Calculations on rhombohedral BTO (at 15 GPa) with PET-OMAD-S (machine-learned potential) yield a bulk modulus of 236 GPa. As measured, BaTiO3 (rhombohedral perovskite, R3m) has a bulk modulus of 124 GPa (175 K, high-pressure neutron powder diffraction).

With r2SCAN, we obtain for RhFe2 in No. 227 a lattice constant a of 6.736 angstrom, a ρ of 9.328 g cm⁻³ and an average nearest-neighbour interatomic distance of 2.518 angstrom.

With r²SCAN+D3(BJ)-ATM, we obtain for Nb3Mo5 in No. 123 a volume of 16.3 Å³/atom.

Calculations on TaWS2Se2 in No. 187 with r²SCAN+D3(BJ) yield a formation energy per atom of -0.90 eV/atom.